DFT results

crystal; space group; theory; remark; highest Γ-point phonon frequency [1/cm]; measured
Sc4O4Se3; Amm2; r2SCAN; "has imaginary modes; without LO-TO splitting"; 547; -
VTaCu6Se8; P-4m2; r2SCAN; without LO-TO splitting; 353; -
rock salt RbBr; -; r²SCAN+rVV10; without LO-TO splitting; 96; RbBr (Fm-3m): highest zone-centre phonon 88 cm⁻¹ (film, far-infrared transmission)
MgBa4Si2N6; Fddd; r2SCAN; without LO-TO splitting; 863; -
FeMnP4O12; C2/c; r²SCAN+U; without LO-TO splitting; 1319; -
MgAl2Cl8; C2/c; r²SCAN+rVV10; without LO-TO splitting; 551; -
RhPTe; Pbca; r2SCAN; without LO-TO splitting; 400; -
GeSb4S7; P-3m1; r²SCAN+rVV10; "has imaginary modes; without LO-TO splitting"; 293; -
MnAs2O4; P42/mbc; r²SCAN+U; without LO-TO splitting; 820; -
Tl6HgBr8; R-3; r²SCAN+rVV10; without LO-TO splitting; 132; -
ScYOSe2; P4/nmm; r2SCAN; without LO-TO splitting; 531; -
Fe2Al5; P63/mmc; r2SCAN; "has imaginary modes; without LO-TO splitting"; 434; -